First-principles data

1. Th₅Co₂Pd₁₃(001) surface (space group No. 12), non-spin-polarized: DFT (r2SCAN) surface energy 1.42 J/m²
2. TiSn₃O₅ (space group No. 13): r2SCAN+rVV10 net magnetic moment 0.00 μB per atom
3. Bi₂Mg₈Te₅ (space group No. 5), carriers: holes: PBEsol, with the gap widened to HSE06's electronic permittivity with the gap widened to HSE06's 6.3, static permittivity with the gap widened to HSE06's 9.7
4. NaVS₂(213) surface (space group No. 122): DFT (r2SCAN) (remark: perhaps lowered by a distortion) surface energy 0.53 J/m²
5. boron oxide (B₂O₃) (space group No. 11): DFT (r2SCAN) formation energy -2.44 eV per atom [measured: B2O3 (P3121): formation enthalpy -1270 kJ/mol (298 K, Kubaschewski thermochemical tables)]
6. LaNdMn2As2Te2 (space group P3m1), (0001) surface: r2SCAN+rVV10 surface energy 0.15 J/m²
7. YRuClO₆ (space group No. 7): r2SCAN+rVV10 density 4.07 g/cm³, energy above competing phases 74 meV/atom, cohesive energy 4.80 eV/atom, states at Fermi level 0.13 per eV per atom
8. Hf3O4H4 (space group P2/c): DFT (r2SCAN) shear modulus 103 GPa, Young's modulus 265 GPa
9. BaNdAgTe₃ (space group No. 63): r2SCAN+rVV10 shear modulus 17 GPa, Young's modulus 46 GPa
10. BaMn₂O₄ (space group No. 88): hybrid DFT (HSE06) calculated band gap 3.66 eV
11. Ta₂Os₃IrAl₂(110) surface (space group No. 224): DFT (r2SCAN) surface energy 2.38 J/m²
12. Mo₂CoSn (space group No. 62): DFT (r2SCAN) density 9.49 g/cm³, energy above competing phases 90 meV/atom, cohesive energy 4.72 eV/atom, states at Fermi level 0.40 per eV per atom
13. BaPbCr₂O₅ (space group No. 2): r2SCAN+U formation energy -2.30 eV per atom
14. NaFePd₆ (space group No. 225): DFT (r2SCAN) net magnetic moment 0.64 μB per atom
15. CuIr₂O₅ (space group No. 7): DFT (r2SCAN) largest atomic moment 0.56 μB, magnetisation 0.01 T, size of the spin polarisation at Fermi level 1 %, lead of parallel spins over the best other order -56 meV per magnetic atom
16. Nb3O (space group R-3c): DFT (r2SCAN) volume 14.9 Å³ per atom
17. La2Sn2O5 (space group P21/m): r2SCAN+rVV10 density 6.37 g/cm³, energy above competing phases 52 meV/atom, cohesive energy 6.04 eV/atom
18. In₂SiO₅ (space group No. 2): DFT (r2SCAN) volume 12.3 Å³ per atom
19. RbK2LiGe2Si2 (space group Pnma): hybrid DFT (HSE06) calculated least direct gap 1.87 eV, calculated band gap with spin-orbit coupling 1.85 eV
20. TeSe₂ (space group No. 5): diffusion Monte Carlo on cohesion (with LDA's fixed nodes, against r2SCAN+rVV10) correction by diffusion Monte Carlo to the cohesive energy -0.21 eV per atom
21. Ti₆MnSb (space group No. 200): DFT (PBEsol) density 5.98 g/cm³, energy above competing phases 97 meV/atom, states at Fermi level 1.44 per eV per atom
22. ZnAl2O4 spinel (space group Fd-3m): DFT (r2SCAN) shear modulus 110 GPa, Young's modulus 282 GPa [measured: shear modulus 95.1 GPa (gahnite, Voigt-Reuss-Hill average, Brillouin scattering), Young's modulus 242 GPa (spinel, ceramic, fully dense)]
23. Ba₃Zn₃N₄ (space group No. 52): DFT (r2SCAN) net magnetic moment 0.00 μB per atom
24. Ag2TaSbO6 (space group P21): r2SCAN+rVV10 net magnetic moment 0.00 μB per atom